First-principles data

Q: What does DFT (PBEsol) give for cubic AlN [F-43m]?
A: The volume is 10.5 Å³ per atom.
Experimentally, AlN (P63mc) has a volume of 10.43 Å³/atom (diffraction).

Q: What does DFT (PBEsol) give for Ge2Si [Imm2] (at a pressure of 4 GPa) (remark: doubtful)?
A: The effective mass of electrons is 0.25 m_e.

Task: estimate the HSE06 hybrid DFT result for La4O4SSe [P2/m] ((001) biaxial strain, ε = +3.6%).
Answer: calculated band gap E_g 3.49 eV

Q: What does DFT (PBEsol) give for BeHg2S2Se [P3m1]?
A: The volume is 22.5 Å³ per atom.

Task: estimate the r2SCAN meta-GGA result for ordered SnS0.5Se0.5 [P4/mmm] (+1.6% [100] uniaxial strain, lateral dimensions fixed).
Answer: frequency of the lowest Γ-point optical mode (negative values denote imaginary frequencies) -123.2 1/cm

Task: estimate the DFT (PBE) result for MnCo7 [Cmm2] (+3% uniaxial strain along [100], other dimensions held).
Answer: net magnetic moment μ 1.76 μB/atom

Q: What does PET-MAD-S 1.6+D3(BJ) (machine-learned potential) give for ordered InP0.375As0.625 [R3m]?
A: The frequency of the lowest Γ-point optical mode (negative values denote imaginary frequencies) is 22.75 1/cm.

Task: estimate the RPBE result for ordered TaW0.5Mo0.5C2 [Amm2] (remark: doubtful: it includes the strain energy of another functional's geometry).
Answer: formation energy from the elements -0.21 eV/atom

Q: What does DFT (PBE) give for HfMoO8W2 [P2/m]?
A: The DOS near E_F (about ±0.4 eV) is 0.386 states/eV per atom.

Q: What does SevenNet-0 (machine-learned potential) give for TiFeCoNi [P4mm]?
A: The volume is 12.3 Å³ per atom.

Q: What does rSCAN give for ordered Hf0.5Zr0.5N [P-6m2] (remark: doubtful)?
A: The D(E_F) is 0.281 states/eV per atom and the mean carrier speed at the Fermi energy is 4.607 10⁵ m/s.

Task: estimate the DFT (PBE) result for ordered LiGa0.5Al0.5O2 [C2/m].
Answer: calculated direct band gap 4.841 eV

Q: What does PET-OMat-S (machine-learned potential) give for ordered Sc0.125Ga0.5Al0.375N [Pm] (-2% axial strain in the [100] direction)?
A: The strain energy is 3.723 meV per atom and the σ (uniaxial, tension positive) is -5.081 GPa.

Q: What does DFT (PBEsol) give for GeN4Si2 [Pm]?
A: The calculated direct band gap is 3.777 eV.

Task: estimate the DFT (PBEsol) result for Fe3Mn [Pmm2] ((010) biaxial strain, ε = +1.6%).
Answer: DOS near E_F (about ±0.2 eV) 1.116 states/eV per atom, mean carrier speed at the Fermi energy 3.003 10⁵ m/s, strain energy 10.86 meV per atom and average of the two in-plane principal stresses (tension taken as positive) 10.34 GPa

Q: What does DFT (PBE) give for In7Li [P-6m2] (using the LiMg7 cell parameters)?
A: The DOS near E_F (about ±0.2 eV) is 0.400 states/eV per atom.

Task: estimate the DFT (PBEsol) result for ordered In0.25Ga0.75P0.75As0.25 [P3m1].
Answer: volume 22.0 Å³ per atom

Q: What does rev-vdW-DF2 give for AlAs2In2P [Imm2] (sheared by +3% between the [010] and [001] axes)?
A: The strain energy is 2.996 meV per atom and the tangential stress is 1.218 GPa.

Task: estimate the DFT-LDA result for CGeSi2 [I-42d] ((001) biaxial strain, ε = -1%).
Answer: effective mass of electrons 0.23 m_e

Q: What does PBE+D3(BJ) give for ReS2Se2Sn [P3m1]?
A: The volume is 20.8 Å³ per atom.

Q: What does PBE0 give for ordered CuIn0.5Ga0.5S2 [I-4]?
A: The calculated direct band gap is 2.357 eV.

Task: estimate the DFT (PBE) result for PdPtSi2 [Pmn21] (using the PtNiSi2 cell parameters).
Answer: DOS near E_F (about ±0.2 eV) 0.211 states/eV per atom

Task: estimate the PBEsol+D3(BJ) result for ordered In0.5Ga0.5As0.5Sb0.5 [R3m].
Answer: formation energy from the elements -0.11 eV/atom

Q: What does DFT (PBEsol) give for wurtzite GaN [P63mc] (-1.2% axial strain in the [1-100] direction)?
A: The a-axis length is 3.156 Å, the lattice parameter c is 5.193 Å, the theoretical density is 6.159 g/cc, the average nearest-neighbor distance ⟨d_NN⟩ is 1.937 Å, the shortest Ga–X distance (X in the first shell) is 1.937 Å and the d_max from Ga to its first coordination shell is 1.951 Å.
In experiments on unstrained GaN (wurtzite, P63mc), a = 3.189, c = 5.186 Å (298 K) and the density is 6.15 g/cm³.

Q: What does Stillinger-Weber (force field) give for CdHg3STe3 [Pmm2]?
A: The bulk modulus B is 48 GPa.

Q: What does PET-MAD-S 1.6 (machine-learned potential) give for BaSrZr2O6 [Fm-3m] (+0.8% biaxial strain in the (111) plane)?
A: The strain energy is 1.669 meV per atom and the average of the two in-plane principal stresses (tension taken as positive) is 2.273 GPa.

Q: What does revPBE give for Al8Cu2PtRu [C2] ((001) biaxial strain, ε = +1%)?
A: The DOS near E_F (about ±0.4 eV) is 0.452 states/eV per atom.

Task: estimate the HSE06 hybrid DFT result for ZrSSe [P3m1].
Answer: calculated band gap E_g 1.11 eV
When ZrSSe (P-3m1) is measured, the band gap is 1.46 eV (single crystal, n-type, approximate).

Task: estimate the DFT (PBEsol) result for CoFeNi [Amm2] ((001) biaxial strain, ε = -3%).
Answer: a-axis length 3.922 Å, unit-cell parameter b 2.377 Å, lattice parameter c 13.26 Å, theoretical density 9.318 g/cc, average nearest-neighbor distance ⟨d_NN⟩ 2.377 Å and shortest Ni–X distance (X in the first shell) 2.377 Å

Task: estimate the rSCAN result for AsBaY [I4/mmm] ((110) biaxial strain, ε = -2%).
Answer: calculated band gap E_g 0.00 eV

Task: estimate the DFT-LDA result for GePt2 [P63/mmc] (remark: doubtful: it relaxed to a cell whose proportions differ from the given one's by over 8%).
Answer: volume 14.9 Å³ per atom

Task: estimate the GW (G0W0 from PBE) result for ordered AlP0.5As0.5 [R3m] ((0001) biaxial strain, ε = +2.4%).
Answer: calculated band gap E_g 2.00 eV